Formula	Space group	System	Method	Work function [eV]	expt.
Rh2Pd3	R-3m	(01-15) surface	DFT (PBEsol)	5.31	-
Er3AlC	Pm-3m, No. 221	(110) surface	DFT (r2SCAN)	2.39	-
Zr2Co	I4/mcm	(332) surface	DFT (r2SCAN)	3.76	-
Fe4CoSi	P4/mmm, No. 123	(001) surface	DFT (r2SCAN)	4.75	-
ScNiGe	Pnma, No. 62	(201) surface, no spin	DFT (r2SCAN)	3.78	-
Fe5Co2	R-3m	(10-10) surface	r²SCAN+rVV10	4.22	-
DyMgAl	P-62m, No. 189	(30-31) surface	DFT (r2SCAN)	3.72	-
YGeTe4	Cmc2_1, No. 36	(010) surface	r²SCAN+rVV10	5.23	-
Pd8In2Te	P4/mmm	(001) surface	DFT (r2SCAN)	4.99	-
calcium subnitride	R-3m, No. 166	(01-18) surface	r²SCAN+rVV10	2.62	Ca2N (R-3m): work function 3.5 eV (photoemission)
TiV2N	P4/nmm, No. 129	(110) surface	DFT (r2SCAN)	4.11	-
Ti5Nb3	P4/mmm, No. 123	(110) surface	DFT (r2SCAN)	4.34	-